Computed values

SCAN predicts that Ag2GeSiS4 (Fmm2) has an energy of formation of -0.40 eV per atom. HSE06+D3(BJ) predicts that AuBrCl (P21/m) has an energy of formation of -0.16 eV per atom. RPA@r2SCAN predicts that magnesium silicon nitride (P3m1) has an energy of formation of -0.95 eV per atom. PET-OMat-S (machine-learned potential) gives NiAlGe (F-43m) an energy of formation of -0.40 eV per atom. BLYP predicts that BaAuAl6 (P4/mmm) (remark: doubtful: it includes the strain energy of another functional's geometry) has an energy of formation of -0.44 eV per atom. r2SCAN+rVV10 gives Co4Sb3AsS4 (P1) an energy of formation of -0.44 eV per atom. DFT-PBEsol predicts that Ag3In3TeSe5 (Cm) has an energy of formation of -0.30 eV per atom. DFT-PBEsol gives TiPdIrAu (I-4m2) an energy of formation of -0.48 eV per atom. DFT-r2SCAN predicts that CaMgCu (P4/nmm) has an energy of formation of -0.08 eV per atom. optPBE-vdW gives Pd9InSn2 (P-3m1) an energy of formation of -0.45 eV per atom. OFR2 gives WCo2 (Immm) an energy of formation of 0.07 eV per atom. r2SCAN+SOC gives LaYSbSe (P2/m) an energy of formation of -1.78 eV per atom. AM05 predicts that CsO2F2 (C2/m) has an energy of formation of -1.18 eV per atom. DFT-HSE06 gives iron(III) niobate (Cmmm) (remark: not the ground state) an energy of formation of -2.30 eV per atom. RPA@r2SCAN gives SrN3F (P21/m) an energy of formation of -1.24 eV per atom. optB86b-vdW gives NbIn3 (I4/mmm) an energy of formation of 0.04 eV per atom. PET-MAD-S 1.6 (machine-learned potential) gives InGaP2 (Pmc21) an energy of formation of -0.42 eV per atom. optB88-vdW gives L12 Pt3Sn (Pm-3m) an energy of formation of -0.35 eV per atom. Measurements on it find a formation enthalpy of -200.8 kJ/mol (298 K, direct calorimetry). DFT-PBEsol predicts that Zr2AgCu (P4mm) has an energy of formation of -0.13 eV per atom. DFT-r2SCAN gives KNaZn2P2 (P4mm) an energy of formation of -0.52 eV per atom. optB86b-vdW gives Mg2GeSn (I4/mmm) an energy of formation of -0.13 eV per atom. DFT-HSE06 gives Ta2CrFe (Fm-3m) an energy of formation of 0.25 eV per atom. optB88-vdW predicts that IrPtCu (P4/nmm) has an energy of formation of -0.05 eV per atom. DFT-PBEsol predicts that GeSn5C2 (Pmm2) has an energy of formation of 0.56 eV per atom.